Within DFT-r2SCAN, Zr5Te (C2/m) is found to have a mean atomic volume of 23 Å³ per atom. PbSe (R-3m) was studied in rev-vdW-DF2, where its mean atomic volume equals 30 Å³ per atom. Experimentally, PbSe (Fm-3m) has a volume of 28.67 Å³/atom (298 K, diffraction).